First-principles data

| formula | symmetry | system | method | cell volume per atom [Å3/atom] | observed |
|---|---|---|---|---|---|
| AuRhIr2Ba2B4 | C222 | - | PET-OMat-S (machine-learned potential) | 18.2 | - |
| Cd3Zn2S4Se | R3m | -1% uniaxial strain along [11-20] | PBEsol | 23.0 | - |
| GaNi | Cmcm | - | r2SCAN | 12.4 | GaNi (Pm-3m): volume 12.09 Å³/atom (diffraction) |
| GaTlLi2Se4 | I-4 | - | PBEsol | 24.9 | - |
| ScVO4 | P2/c | at 3 GPa | optPBE-vdW | 10.3 | ScVO4 (I41/amd) at ambient pressure: volume 11.79 Å³/atom (296 K, diffraction) |
| MgC2 | P42/mnm | +0.5% biaxial strain in the (001) plane | r2SCAN | 12.8 | - |
| AlCuV2 | I4/mmm | - | MS-B86bl | 13.1 | - |
| Cu3SbS4 | P-43m | -2.4% uniaxial strain along [111] | optB88-vdW | 20.2 | unstrained Cu3SbS4 (I-42m): volume 19.49 Å³/atom (diffraction) |